First-principles data

r2SCAN gives VP2O7 (space group I212121) an incompressibility of 50 GPa.
r2SCAN gives Ge3Li4Mg4Se12 (space group Pc) a mass density of 3.73 g/cm3, an energy above the lowest-energy combination of other phases of 15 meV/atom and a cohesive energy per atom of 3.42 eV atom⁻¹.
r2SCAN gives the (001) surface of ZrCuGe2 (space group P4/nmm) a surface formation energy of 1.48 J/m^2.
r2SCAN gives the (221) surface of Nb3In (space group Pm-3n) a surface formation energy of 2.08 J/m^2.
r2SCAN predicts that TaN (tantalum nitride) (space group P-62m) has a volume of 11.4 Å³ per atom. Experimentally, it has a volume of 11.34 Å³/atom (diffraction).
r2SCAN predicts that Hg5Ir3Te6 (space group Cmcm) has a volume of 27.4 Å³ per atom.
r²SCAN+rVV10 gives Ta2WSiTe6 (space group Pnma) a G of 28 GPa and a Young's modulus of 69 GPa.
r2SCAN predicts that the (130) surface of HfTi2AlN (space group Cmcm) has a surface formation energy of 2.06 J/m^2.
r2SCAN gives the calcium thorium nitride CaTh4N4 (space group P2/m) an incompressibility of 118 GPa.
SCAN predicts that HfGeO4 (space group I41/a) has a formation enthalpy of -2.80 eV atom⁻¹.
r²SCAN+rVV10 predicts that AsCa2I (space group R-3m) has a volume of 30.4 Å³ per atom. When it is measured, the volume is 31.10 Å³/atom (diffraction).
r2SCAN gives the (010) facet of Cu3VSe4 (copper vanadium selenide) (space group Pmn2_1) a surface formation energy of 0.32 J/m^2.
r²SCANh predicts that the potassium lead titanium sulfide K12PbTi11S30 (space group P1) has a mass density of 2.70 g/cm3.
r2SCAN predicts that the (001) surface of CuZn3Zr4N8 (space group Cm) has a surface formation energy of 1.55 J/m^2.
r2SCAN gives the vanadium cadmium carbide V16Cd8C11 (space group P2/m) a mass density of 7.11 g/cm3, an energy above the lowest-energy combination of other phases of 31 meV/atom, a cohesive energy per atom of 5.21 eV atom⁻¹ and an electronic density of states at the Fermi level N(E_F) of 0.50 per eV per atom.
HSE06 gives AsRbSeZr (space group R3m) a calculated minimum direct band gap of 1.66 eV and a calculated electronic band gap E_g with SOC included of 0.90 eV.
r2SCAN predicts that Ag3As (space group Pmmn) has a G of 20 GPa and a Young's modulus of 55 GPa.
r2SCAN predicts that the nickel palladium tin silicide NiPd4SnSi (space group P4/mmm) has a mass density of 9.95 g/cm3, an energy above the lowest-energy combination of other phases of 69 meV/atom, a cohesive energy per atom of 4.64 eV atom⁻¹ and an electronic density of states at the Fermi level N(E_F) of 0.17 per eV per atom.
r2SCAN predicts that the (001) facet of CPSiThV2 (space group P4/mmm) has a vacuum work function of 2.71 eV.
r2SCAN gives pyrite-type osmium dioxide an incompressibility of 341 GPa.
r²SCAN+rVV10 predicts that CsCl-type sodium fluoride has a formation enthalpy of -2.85 eV atom⁻¹. In experiments on NaF (Fm-3m), the formation enthalpy is -575.4 kJ/mol (298 K).
r2SCAN predicts that the cobalt ruthenium phosphide CoRuP2 (space group Pmn2_1) has a G of 107 GPa and a Young's modulus of 275 GPa.
DD-RSH-CAM, as a correction to r²SCAN predicts that the (100) facet of CsKLi4SSe2 (space group C2/m) has an EA (DD-RSH-CAM) of -1.14 eV and an ionisation energy of the most stable surface (DD-RSH-CAM) of 3.16 eV.
r²SCAN+rVV10 gives zeta-vanadium pentoxide a mass density of 3.54 g/cm3, an energy above the lowest-energy combination of other phases of 32 meV/atom and a cohesive energy per atom of 5.92 eV atom⁻¹. Experiment gives V2O5 (Pmmn) a cohesive energy of 5.68 eV per atom (atomization enthalpy at 298 K, from measured heats, thermochemical cycle). Experiment gives V2O5 (rhombic, Pmmn) a density of 3.357 g/cm³ (291 K).